non-SCC DFTB (tight binding) gives α-quartz SiO2 in P3221 (-1% uniaxial strain along [0001]) a volume of 12.2 Å³/atom. Experimentally, unstrained SiO2 (P3121) has a volume of 12.62 Å³/atom (diffraction). PET-OMAD-S (machine-learned potential) gives AgSn in P6_3/mmc a volume of 22.5 Å³/atom. PET-OMat-S+D3(BJ) (machine-learned potential) gives ScInGa2O6 in R3 (R3 order with 38% unlike pairs) a volume of 11.1 Å³/atom. DFT-PBEsol gives IrCo3 in Pmm2 a volume of 11.5 Å³/atom. DFT-PBE predicts that LaMgSi in I4_1md has a volume of 25.8 Å³/atom. MACE-MPA-0 (machine-learned potential) gives Hf3Si3N8 in C2 a volume of 11.8 Å³/atom. PET-OMat-S (machine-learned potential) gives MgAl2CGe in P3m1 a volume of 15.7 Å³/atom. DFT-r2SCAN predicts that InGa2Sb2As in P3m1 (at 6 GPa) has a volume of 26.3 Å³/atom. DFT-PBE predicts that NaLaHf2Te6 in Amm2 has a volume of 36.2 Å³/atom. DFT-PBEsol predicts that NiSnS2 in P-3m1 has a volume of 17.2 Å³/atom. DFT-PBEsol predicts that ZrVN2 in R-3m (P = 6 GPa) has a volume of 9.9 Å³/atom. MACE-MPA-0 (machine-learned potential) gives Cd2Sn2S3Se in Cm (at 4 GPa) a volume of 22.4 Å³/atom. PBE+D3(BJ) predicts that WZrS2Te2 in P-6m2 has a volume of 21.5 Å³/atom. DFT-PBEsol gives BaCaTi2O6 in Fm-3m (+1.2% biaxial strain in the (001) plane) a volume of 12.2 Å³/atom. PET-MAD-S 1.6+D3(BJ) (machine-learned potential) predicts that GeMoN2F4 in Amm2 has a volume of 14.8 Å³/atom. DFT-PBEsol gives ordered InGa0.5Al0.5S3 in Cm a volume of 21.8 Å³/atom. SevenNet-l3i5 (machine-learned potential) predicts that CdSnAl4O8 in F-43m has a volume of 11.3 Å³/atom. vdW-DF-cx predicts that NaZnCO3F in P-6m2 (P = 4 GPa) has a volume of 10.9 Å³/atom. PET-OMat-S (machine-learned potential) predicts that Tl2LiInCl6 in P-3m1 (uniaxial strain ε = +1% along [0001]) has a volume of 29.1 Å³/atom. DFT-r2SCAN predicts that Sn3PbGe4Si4 in Cm (uniaxial strain ε = -1% along [010]) has a volume of 25.7 Å³/atom. PET-OMAD-S (machine-learned potential) predicts that ordered GeTe0.5S0.5 in P4/mmm has a volume of 22.7 Å³/atom. rVV10 predicts that TiBiI in P3m1 (P = 1 GPa) has a volume of 28.3 Å³/atom. DFT-PBE predicts that MgHgBi in F-43m has a volume of 29.7 Å³/atom. Stillinger-Weber (force field) gives Cd5Hg2S7 in R3m a volume of 24.9 Å³/atom. revPBE gives Ga2AlBi3 in I-4m2 a volume of 34.8 Å³/atom. PET-MAD-S 1.6 (machine-learned potential) predicts that Ti2MoC2Si in P6_3mc has a volume of 12.0 Å³/atom. PBE+U gives Sr4Y2Ni2O9 in Fmmm a volume of 16.8 Å³/atom. PET-MAD-S 1.6 (machine-learned potential) gives LaRu3Si2 in P6/mmm a volume of 16.7 Å³/atom. As measured, LaRu3Si2 (P63/m) has a volume of 16.55 Å³/atom (diffraction). PET-MAD-S 1.6 (machine-learned potential) gives W4C3Si5 in Cm a volume of 12.0 Å³/atom. DFT-PBEsol predicts that BaAg5 in P6/mmm has a volume of 21.7 Å³/atom. Experiment gives BaAg5 (P6/mmm) a volume of 21.94 Å³/atom (diffraction). PET-OMAD-S (machine-learned potential) gives Hf2Rh3Zn3 in P4mm (+0.5% isotropic strain within the (001) plane) a volume of 15.4 Å³/atom. PBE+D3(BJ) gives wurtzite AlN in P63mc (-0.8% uniaxial strain along [11-20]) a volume of 10.4 Å³/atom. When unstrained AlN (P63mc) is measured, the volume is 10.43 Å³/atom (diffraction).